{"formula": "ordered W0.5Mo0.5Te2", "sg": "C2/m, #12", "case": "under uniaxial strain of -1.6% in the [001] direction", "xc": "rev-vdW-DF2", "atomic volume [Å³ per atom]": 25}
{"formula": "ordered Sn0.75Ge0.25O2", "sg": "C2/m, #12", "xc": "DFT-PBEsol", "atomic volume [Å³ per atom]": 11}
{"formula": "CaCd2ZnO4", "sg": "Pm, #6", "case": "ordered Pm structure with 46% unlike-atom pairs", "xc": "MACE-MPA-0 (machine-learned potential)", "atomic volume [Å³ per atom]": 16}
{"formula": "δ′-NbN", "sg": "P63/mmc, #194", "experiment": "volume = 10.55 Å³/atom (diffraction)", "xc": "DFT (r2SCAN)", "atomic volume [Å³ per atom]": 11}